## zinc-blende GaSb in F-43m, +6.75% shear strain between [110] and [001]
MACE-MPA-0 (machine-learned potential) results
remark: without LO-TO splitting
top zone-centre optical mode: 203 cm^-1
experiment: GaSb (F-43m): highest zone-centre phonon 226 cm⁻¹ (by Raman scattering, on a bulk sample)

## Au2Bi2O2SSe in #99
r2SCAN+D3(BJ) results
electron effective mass m*: 0.26 m_e

## Mg2Os2P in #127
HSE06 hybrid DFT results
ΔHf: -0.24 eV/atom

## Sr4Mg2Sb3As in Cm
r2SCAN+rVV10 results
electron effective mass m*: 0.33 m_e